VPd (100) (P4/nmm), thickness t = 4.6 Å by HSE → density of states within about 0.2 eV of the Fermi level 0.319 states/eV per atom
cubic antiperovskite La<sub>3</sub>AlN, Ga replacing Al, on 1 of 8 sublattice sites by GGA-PBEsol → density of states within about 0.4 eV of the Fermi level 0.596 states/eV per atom
LiBrF<sub>4</sub> (I-4), neutral native Br interstitial, 48 atoms per supercell by GGA-PBEsol (remark: doubtful) → calculated widest gap near the Fermi level 1.390 eV
Hf<sub>4</sub>Nb<sub>2</sub>Al<sub>3</sub>C<sub>3</sub> (C2/c) by DFT-LDA (remark: doubtful: it includes the strain energy of another functional's geometry) → energy of formation -0.70 eV/atom
YRh<sub>3</sub>Cu<sub>2</sub> (P6/mmm) by GGA-PBEsol → density of states within about 0.4 eV of the Fermi level 0.936 states/eV per atom
ZrCl<sub>2</sub>I<sub>2</sub> (P2/c), Se replacing Cl, on 1 of 12 sublattice sites by DD-r²SCANH (remark: doubtful) → calculated widest gap near the Fermi level 2.291 eV
Ni<sub>2</sub>Sn<sub>3</sub> (R-3c) by DFT-LDA → calculated band gap 0.00 eV
Mn<sub>5</sub>Si (P-62m), neutral Si-on-Mn antisite defect (next to 10 Mn and 2 Si), 36 atoms per supercell by r²SCAN → mean outward shift of the defect site's first shell of neighbours 0.019 Å, largest shift of a host atom 0.117 Å
Cs2Al2P2O9 (P-1), neutral O vacancy (site 4 of 5), 45-atom cell, from the pure elements by r²SCAN → defect formation energy 4.44 eV
MnCo<sub>7</sub> (P4/mmm), neutral vacancy on the Co sublattice (site 4 of 4), 32 atoms per supercell by PBEsol+DMFT → largest lasting moment of a d shell in the paramagnet 2.172 μB, largest instantaneous moment of a d shell 2.844 μB
InCoSb (F-43m), Ni replacing Co, on 1 of 8 sublattice sites by GGA-PBEsol → density of states within about 0.4 eV of the Fermi level 0.615 states/eV per atom
GaBP<sub>2</sub> (P-4m2), Si replacing P, on 1 of 16 sublattice sites by PET-OMat-S (machine-learned potential) → substitution energy 1.02 eV
Sr4BiTe2Br (I4/mmm) by AM05 (remark: doubtful: it includes the strain energy of another functional's geometry) → energy of formation -1.66 eV/atom
TaPd<sub>2</sub>Au<sub>6</sub> (C2/m) by GGA-PBEsol → energy of formation -0.15 eV/atom
Cs<sub>2</sub>TlMnCl<sub>6</sub>, (110)-oriented film, thickness ≈ 8 Å, indices referred to the ordered cell, Br substituted for the outermost Cl by GGA-PBEsol → work function 5.27 eV
Ba<sub>2</sub>ZnO<sub>2</sub>Cl<sub>2</sub> (C2/m), neutral vacancy on the Zn sublattice, 28 atoms per supercell by EV93 → net spin moment of the cell 1.982 μB, largest spin moment on one atom 0.697 μB
SrCu<sub>3</sub>O<sub>4</sub> (P4/mmm), neutral vacancy on the Sr sublattice, supercell size: 32 atoms, reference: pure elements by HSE (remark: doubtful: it includes the strain energy of another functional's geometry) → defect formation energy 7.22 eV
MgZn<sub>2</sub>S<sub>2</sub>Se (Cm) by HSE → calculated widest gap near the Fermi level 3.244 eV, calculated gap between filled and empty levels 3.244 eV
B2 TiRu (Pm-3m) by r²SCAN → density of states within about 0.4 eV of the Fermi level 0.253 states/eV per atom
Ni3V2O8 (Cmce) by HLE16 → calculated widest gap near the Fermi level 0.701 eV, calculated gap between filled and empty levels 0.701 eV; vs measured: band gap = 2.35 eV (Kagome staircase, commensurate antiferromagnetic state, single crystal, 1.6 K, optical absorption)
FeNi<sub>3</sub>P<sub>2</sub> (C2/c) by DFT-LDA → density of states within about 0.4 eV of the Fermi level 0.482 states/eV per atom
HgZn<sub>5</sub>Se<sub>3</sub>Te<sub>3</sub> (P3m1), neutral Se-on-Zn antisite defect (site 3 of 5), supercell size: 36 atoms, reference: pure elements by HSE → defect formation energy 2.93 eV
BaCaSi (010) (Pnma), thickness t = 7.5 Å by rMS-RPBEl (remark: doubtful: it includes the strain energy of another functional's geometry) → surface energy 0.63 J/m2
Ba<sub>3</sub>Fe<sub>2</sub>AlO<sub>9</sub> (P-3m1), Sr replacing Ba (site 2 of 2), on 1 of 9 sublattice sites by r²SCAN+rVV10 (remark: doubtful: the cells may differ in a second way, such as a distortion that only some of them made, so their differences needn't come from the stated change) → substitution energy -0.48 eV